crystal & symmetry & lab value & functional & mean atomic volume [A^3/atom] \\
\hline
In$_3$P$_6$Sn$_2$Zn$_3$ & I$\bar{4}$3m, No. 217 & - & r²SCAN & 23.6 \\
Al$_6$CoRh & P31m, No. 157 & - & r²SCAN & 14.5 \\
BC$_2$F$_{15}$Se & P1, No. 1 & - & r2SCAN+D4 & 14.2 \\
MgBe2S3 & Cc & - & r2SCAN+rVV10 & 16.7 \\
Ir$_2$Pt$_2$TiWZn$_2$ & P$\bar{4}$m2, No. 115 & - & r²SCAN & 14.5 \\
LiS$_2$Ti & R$\bar{3}$m, No. 166 & LiS2Ti (P-3m1): volume 16.03 Å³/atom (diffraction) & r²SCAN & 16.2 \\
Li$_2$S$_9$Zr$_7$ & P$\bar{6}$m2, No. 187 & - & r²SCAN & 17.8 \\
Co$_5$Ge$_5$Hf$_3$Li$_3$Ta$_2$ & C2, No. 5 & - & r2SCAN+rVV10 & 13.8 \\
O$_7$Pb$_2$Ru$_2$ & Ima2, No. 46 & - & r²SCAN & 13.0 \\
AlBrS & P2$_1$3, No. 198 & - & r²SCAN & 28.0 \\
SbTe$_5$ & P$\bar{3}$m1, No. 164 & - & r2SCAN+rVV10 & 31.5 \\
Nb$_2$V & P$\bar{3}$m1, No. 164 & - & r2SCAN+D4 & 16.7 \\
quartz (O$_2$Si) & P3$_1$21, No. 152 & volume 12.62 Å³/atom (diffraction) & r²SCAN & 12.6 \\
MnO$_4$Ti & Cmmm, No. 65 & - & r2SCAN+U & 9.9 \\
AgGaHgTe$_3$ & Cm, No. 8 & - & r²SCAN & 32.3 \\
HoS2 & P4/nmm & - & r²SCAN & 19.4 \\
CuLiO & I4/mmm, No. 139 & volume 11.50 Å³/atom (diffraction) & r²SCAN & 11.2 \\
Fe$_4$Nb$_2$SnZn & R$\bar{3}$m, No. 166 & - & r²SCAN & 14.4 \\
F$_3$N & I$\bar{4}$3m, No. 217 & - & r2SCAN+rVV10 & 13.8 \\
Li4Mg2GaAl & P-4m2 & - & r²SCAN & 17.6 \\
ordered K$_{0.5}$Na$_{2.5}$PO$_4$ & P2$_1$, No. 4 & - & r²SCAN & 13.7 \\
LuO$_4$Ta & P2/c, No. 13 & volume 11.92 Å³/atom (diffraction) & HSE & 12.4 \\
Ag$_3$Au$_2$K & P6/mmm, No. 191 & - & r²SCAN & 21.7 \\
gamma-B$_3$BiO$_6$ & P2$_1$/c, No. 14 & B3BiO6 (C2): volume 11.13 Å³/atom (diffraction) & r²SCAN & 9.6 \\